DFT results

SCAN gives LiGaSe$_{2}$ (lithium gallium diselenide) [Ibam, no. 72] a calculated minimum direct band gap of 2.829 eV. In the lab, LiGaSe2 (Pna21) shows a band gap of 3.65 eV (single crystal, 298 K).
TPSS predicts that Ga2Al2NP3 [Cm] (+2% biaxial strain in the (100) plane) (remark: doubtful) has an electron effective mass of 0.34 mₑ.
r²SCAN gives VKCl$_{6}$ [F-43m, no. 216] (+1% strain applied along the [111] axis) a cell volume per atom of 28.3 Å3/atom.
HSE predicts that Mg2Sc2O5 [P63/mmc] has a ΔH$_{f}$ of -3.24 eV/atom.
rMS-RPBEl predicts that ZrNiO$_{3}$ [R-3, no. 148] (remark: doubtful: it includes the strain energy of another functional's geometry) has a ΔH$_{f}$ of -2.18 eV/atom.
r²SCAN gives Cd$_{2}$Ti$_{6}$C [Fm-3m, no. 225] (constrained to the Ti$_{6}$Al$_{2}$C lattice) a density of states within about 0.2 eV of the Fermi energy of 1.400 states/eV per atom.
r²SCAN predicts that RbAsH$_{4}$ [C2, no. 5] has a harmonic mean of the directional hole effective masses of 0.915 mₑ.
HSE predicts that OsBeSi [I4mm, no. 107] has a cell volume per atom of 11.2 Å3/atom.
MACE-MPA-0 (machine-learned potential) gives Lu$_{5}$SbBi$_{4}$ [I4/m, no. 87] a bulk modulus of 56 GPa.
r²SCAN predicts that GeSiO$_{4}$ [Fdd2, no. 43] has a maximum first-shell Si–neighbour separation r$_{max}$ of 1.626 Å.
PBEsol+D3(BJ) predicts that HgGe2O5 [P-1] (remark: doubtful: it includes the strain energy of another functional's geometry) has a ΔH$_{f}$ of -1.40 eV/atom.
LDA predicts that CaF$_{2}$ (calcium difluoride) [Fm-3m, no. 225] has a cell volume per atom of 12.9 Å3/atom. In experiments on CaF2 (Fm-3m), the volume is 13.50 Å³/atom (100 K, diffraction).
r²SCAN+D3(BJ) predicts that C$_{6}$H$_{6}$Se$_{4}$ [P2$_{1}$, no. 4] (under an applied pressure of 2 GPa) (remark: doubtful) has a harmonic mean of the directional hole effective masses of 1.381 mₑ.
LDA predicts that InCuLi$_{2}$ [F-43m, no. 216] has a density of states within about 0.2 eV of the Fermi energy of 0.325 states/eV per atom and a mean magnitude of the group velocity on the Fermi surface of 9.890 10⁵ m/s.
r²SCAN+rVV10 predicts that AlRu2MoN4 [P3m1] has a density of states within about 0.2 eV of the Fermi energy of 0.428 states/eV per atom.
r²SCAN predicts that PtBa$_{3}$O$_{4}$ [R-3c, no. 167] has a calculated energy gap of 0.00 eV.
LDA predicts that Ru$_{2}$MoTi [P4/mmm, no. 123] (+0.8% equibiaxial strain in (100)) (remark: doubtful: the average over energy may be far from the value at the Fermi level itself, and can even change the other way) has a density of states within about 0.2 eV of the Fermi energy of 0.785 states/eV per atom.
GGA-PBEsol predicts that PbY$_{6}$Ge$_{3}$Si$_{4}$ [P1, no. 1] (-3% equibiaxial strain in (001)) has a calculated energy gap of 0.00 eV.
GGA-PBEsol predicts that Al$_{3}$BN$_{3}$Sb [Amm2, no. 38] has a ΔH$_{f}$ of -0.61 eV/atom.
PET-OMat-S+D3(BJ) (machine-learned potential) predicts that PbCd3SeTe3 [Pmm2] has a cell volume per atom of 36.1 Å3/atom.
HSE gives phi-In$_{2}$Ag (-0.75% strain applied along the [001] axis) a density of states within about 0.2 eV of the Fermi energy of 0.317 states/eV per atom.
r²SCAN+D3(BJ) predicts that HfTiSSe3 [Pm] (+3% shear strain between [010] and [100]) (remark: doubtful: the gap is so narrow that the bands may be crossed or inverted) has a calculated energy gap of 0.09 eV.
GGA-PBEsol gives Sn$_{3}$Au$_{3}$CuAg [P3m1, no. 156] a density of states within about 0.2 eV of the Fermi energy of 0.386 states/eV per atom.
r²SCAN predicts that Cu$_{3}$Se$_{2}$ [R32, no. 155] (+3.6% equibiaxial strain in (0001)) has a density of states within about 0.2 eV of the Fermi energy of 0.664 states/eV per atom, a strain energy E$_{s}$ of 10.33 meV per atom and a mean biaxial stress (tension positive) of 3.071 GPa.
HSE gives Nb7Ru [Im-3m] (+1.5% uniaxial strain along [001]) a calculated energy gap of 0.00 eV.
PET-MAD-S 1.6 (machine-learned potential) gives GaBSi4As2 [I-4] a bulk modulus of 88 GPa.
revTPSS gives AlV$_{7}$N$_{2}$ [Fm-3m, no. 225] (remark: doubtful: it includes the strain energy of another functional's geometry) a ΔH$_{f}$ of -0.56 eV/atom.
LDA+SOC predicts that CoRu$_{2}$MgC [P4/mmm, no. 123] has a density of states within about 0.2 eV of the Fermi energy of 1.039 states/eV per atom.
LDA (VWN) predicts that FeMnGe [Pmmn, no. 59] has a density of states within about 0.2 eV of the Fermi energy of 0.651 states/eV per atom, a spin polarization ratio near the Fermi energy of -40.94 % and a maximum local spin moment of 2.742 μB.
SCAN gives wolframite-type magnesium wolframate (-1.5% strain applied along the [010] axis) a calculated minimum direct band gap of 3.882 eV. In the lab, unstrained MgWO4 (wolframite, monoclinic, P2/c) shows a band gap of 4.06 eV.
r²SCAN predicts that Y3NiAl3Ge2 [P-62m] has a calculated energy gap of 0.00 eV.
r²SCAN predicts that CuFeSi [P6$_{3}$/mmc, no. 194] (remark: not the ground state; doubtful) has a second-order elastic constant C$_{11}$ of 146.2 GPa, a second-order elastic constant C$_{12}$ of 239.2 GPa, a second-order elastic constant C$_{13}$ of 41.59 GPa, a second-order elastic constant C$_{33}$ of 316.1 GPa and a second-order elastic constant C$_{44}$ of 5.33 GPa.